According to PBE, fluorite-type cobalt disilicide [Fm-3m] has a length of lattice vector a of 5.360 Å, a density of 4.965 g/cm3, an average distance from each atom to its closest neighbor of 2.321 Å, a shortest Si nearest-neighbour distance of 2.321 Å and a longest center-to-vertex distance in the Si coordination polyhedron of 2.321 Å. As measured, CoSi2 (Fm-3m) has a = 5.36 Å (fluorite, 298 K) and a density of 4.92 g/cm³ (CaF2 type).
At the r²SCAN level, Mg3Pb5S7Se [R3m] (under biaxial strain of -0.8% in the (0001) plane) shows a length of lattice vector a of 3.980 Å, a c lattice constant of 81.43 Å, a density of 6.300 g/cm3, an average distance from each atom to its closest neighbor of 2.824 Å, a shortest Mg nearest-neighbour distance of 2.662 Å and a longest center-to-vertex distance in the Mg coordination polyhedron of 2.756 Å.
According to PBE, FeCu3Co4Mn4Ni4 [I4mm] (at 5 GPa) has a length of lattice vector a of 5.718 Å, a c lattice constant of 11.01 Å, a density of 8.642 g/cm3, an average distance from each atom to its closest neighbor of 2.426 Å, a shortest Co nearest-neighbour distance of 2.401 Å and a longest center-to-vertex distance in the Co coordination polyhedron of 2.904 Å.
According to PBE, NbZrCrN3 [I4mm] (+0.5% biaxial strain in the (001) plane) has a length of lattice vector a of 3.158 Å, a c lattice constant of 13.15 Å, a density of 7.044 g/cm3, an average distance from each atom to its closest neighbor of 2.089 Å, a shortest Zr nearest-neighbour distance of 2.118 Å and a longest center-to-vertex distance in the Zr coordination polyhedron of 2.317 Å.
According to r²SCAN+D3(BJ), WMo2ReS8 [Cm] (-4.5% uniaxial strain along [010]) has a length of lattice vector a of 25.51 Å, a unit-cell parameter b of 3.021 Å, a c lattice constant of 5.557 Å, a density of 6.501 g/cm3, an average distance from each atom to its closest neighbor of 2.379 Å and a shortest Re nearest-neighbour distance of 2.375 Å.
According to r²SCAN+D3(BJ), WMo3S8 [Pmm2] (-0.75% biaxial strain in the (010) plane) has a length of lattice vector a of 3.145 Å, a unit-cell parameter b of 12.37 Å, a c lattice constant of 5.450 Å, a density of 5.701 g/cm3, an average distance from each atom to its closest neighbor of 2.395 Å and a shortest W nearest-neighbour distance of 2.393 Å.
According to PBE+D3(BJ), SnPtS2Se2 [Pm] (-1.2% uniaxial strain along [010]) has a length of lattice vector a of 6.432 Å, a unit-cell parameter b of 3.664 Å, a c lattice constant of 10.89 Å, a density of 6.931 g/cm3, an average distance from each atom to its closest neighbor of 2.535 Å and a shortest S nearest-neighbour distance of 2.425 Å.
According to PBE, VW [Cmmm] (under biaxial strain of -4.5% in the (001) plane) has a length of lattice vector a of 2.958 Å, a unit-cell parameter b of 4.251 Å, a c lattice constant of 4.513 Å, a density of 13.74 g/cm3, an average distance from each atom to its closest neighbor of 2.589 Å and a shortest W nearest-neighbour distance of 2.589 Å.
At the PBEsol level, a 2D slab of Hf3Se7TeZr shows a length of lattice vector a of 3.722 Å, a unit-cell parameter b of 12.95 Å, an average distance from each atom to its closest neighbor of 2.668 Å, a vertical height h between the lowest and highest atoms of 3.492 Å, a shortest Hf nearest-neighbour distance of 2.636 Å and a longest center-to-vertex distance in the Hf coordination polyhedron of 2.891 Å.
According to r²SCAN+D3(BJ), In2Al2N3Sb [P3m1] (at 0.5 GPa) has a length of lattice vector a of 3.207 Å, a c lattice constant of 14.60 Å, a density of 5.713 g/cm3, an average distance from each atom to its closest neighbor of 2.071 Å, a shortest Al nearest-neighbour distance of 1.871 Å and a longest center-to-vertex distance in the Al coordination polyhedron of 1.931 Å.
At the rev-vdW-DF2 level, Al2Cd2O5 [P-3m1] (under 4 GPa) shows a length of lattice vector a of 3.002 Å, a c lattice constant of 12.46 Å, a density of 6.125 g/cm3, an average distance from each atom to its closest neighbor of 2.065 Å and an average nearest-neighbor distance at the 3-coordinate Al site of 1.844 Å.
At the LDA level, MnFePtNi [Pmmm] (+2.4% biaxial strain in the (001) plane) shows a length of lattice vector a of 3.671 Å, a unit-cell parameter b of 3.681 Å, a c lattice constant of 3.567 Å, a density of 12.56 g/cm3, an average distance from each atom to its closest neighbor of 2.559 Å and a shortest Pt nearest-neighbour distance of 2.559 Å.
According to LDA, ordered Sn0.25Si0.75O2 [C2] has a length of lattice vector a of 7.006 Å, a unit-cell parameter b of 6.949 Å, a c lattice constant of 7.077 Å, a density of 3.190 g/cm3, an average distance from each atom to its closest neighbor of 1.645 Å and a conventional-cell β of 90.18 deg.
At the PBEsol level, Cl6TaZr [Fm-3m] shows a length of lattice vector a of 9.743 Å, a density of 3.482 g/cm3 and an average distance from each atom to its closest neighbor of 2.405 Å.
According to r²SCAN, PtPdSi2 [Pmc21] (+2.4% biaxial strain in the (010) plane) has a length of lattice vector a of 3.629 Å, a unit-cell parameter b of 5.912 Å, a c lattice constant of 5.716 Å, a density of 9.687 g/cm3, an average distance from each atom to its closest neighbor of 2.434 Å and a shortest Si nearest-neighbour distance of 2.414 Å.
According to PBEsol, ordered Zr0.5Ti0.5N [P-6m2] (under biaxial strain of -1.5% in the (0001) plane) has a length of lattice vector a of 3.002 Å, a c lattice constant of 5.295 Å, a density of 6.713 g/cm3, an average distance from each atom to its closest neighbor of 2.159 Å, a shortest Ti nearest-neighbour distance of 2.137 Å and a longest center-to-vertex distance in the Ti coordination polyhedron of 2.137 Å.
According to PBE, O5TaV [Pm] has a length of lattice vector a of 3.839 Å, a unit-cell parameter b of 3.671 Å, a c lattice constant of 6.509 Å, a density of 5.744 g/cm3, an average distance from each atom to its closest neighbor of 1.826 Å and a conventional-cell β of 100.6 deg.
According to PBEsol, AuBi2PdSn6 [P2] (under biaxial strain of +2.4% in the (100) plane) has a length of lattice vector a of 6.493 Å, a unit-cell parameter b of 6.715 Å, a c lattice constant of 6.846 Å, a density of 9.225 g/cm3, an average distance from each atom to its closest neighbor of 2.838 Å and a shortest Pd nearest-neighbour distance of 2.788 Å.
According to PBEsol, CaZn2P2 [P-3m1] (-1.5% biaxial strain in the (11-20) plane) has a length of lattice vector a of 3.950 Å, a c lattice constant of 6.631 Å, a density of 4.267 g/cm3, an average distance from each atom to its closest neighbor of 2.479 Å, a shortest Zn nearest-neighbour distance of 2.386 Å and a longest center-to-vertex distance in the Zn coordination polyhedron of 2.481 Å. Experiment gives unstrained CaZn2P2 (trigonal P-3m1 Zintl phase) a = 4.038, c = 6.836 Å (powder X-ray diffraction refinement).
At the PBEsol level, ordered Cd0.5Hg0.5S [R3m] shows a length of lattice vector a of 4.144 Å, a c lattice constant of 20.25 Å, a density of 6.237 g/cm3 and an average distance from each atom to its closest neighbor of 2.529 Å.
According to PBEsol, Mn2CoCuSb2 [P-4m2] has a length of lattice vector a of 4.120 Å, a c lattice constant of 5.926 Å, a density of 7.855 g/cm3, an average distance from each atom to its closest neighbor of 2.514 Å, a shortest Co nearest-neighbour distance of 2.501 Å and a longest center-to-vertex distance in the Co coordination polyhedron of 2.502 Å.
At the PBE level, ordered Ta0.8Nb0.2C [R-3m] (-1% uniaxial strain parallel to [0001]) shows a length of lattice vector a of 3.177 Å, a c lattice constant of 38.40 Å, a density of 13.02 g/cm3, an average distance from each atom to its closest neighbor of 2.233 Å, a shortest Ta nearest-neighbour distance of 2.225 Å and a longest center-to-vertex distance in the Ta coordination polyhedron of 2.240 Å.
According to PBEsol, ordered Si1.5Ge1.5N4 [Pm] (under biaxial strain of +2.25% in the (010) plane) has a length of lattice vector a of 8.020 Å, a unit-cell parameter b of 2.978 Å, a c lattice constant of 8.049 Å, a density of 4.116 g/cm3, an average distance from each atom to its closest neighbor of 1.788 Å and a shortest Si nearest-neighbour distance of 1.752 Å.
At the PBE+U level, AgO4TlV [Pnma] shows a length of lattice vector a of 8.568 Å, a unit-cell parameter b of 7.848 Å and a c lattice constant of 7.114 Å.